We ran LDA on CsBa2 (P63/mmc) (on the lattice of CsK2) (remark: doubtful) and found that its average nearest-neighbor distance is 4.506 angstrom and its Ba-site bond length averaged over the 6 nearest neighbours is 4.298 angstrom.
When Pb3TeO6 (Cmcm, #63) is calculated with r2SCAN+rVV10, the mass density is 7.028 g/cm3, the average nearest-neighbor distance is 2.049 angstrom, the unit-cell parameter a is 10.94 angstrom, the unit-cell parameter b is 12.25 angstrom, the lattice constant c is 5.958 angstrom and the Te-site bond length averaged over the 4 nearest neighbours is 1.822 angstrom.
When BaS (Fm-3m) is measured, the bulk modulus is 55.1 GPa (high-pressure X-ray diffraction). When rock salt BaS is calculated with MACE-MPA-0 (machine-learned potential), the compression modulus is 44 GPa.
When Ti2SiGe (P2/m) (-3.6% uniaxial strain along [100]) is calculated with PBEsol, the volume is 14.6 Å^3/atom.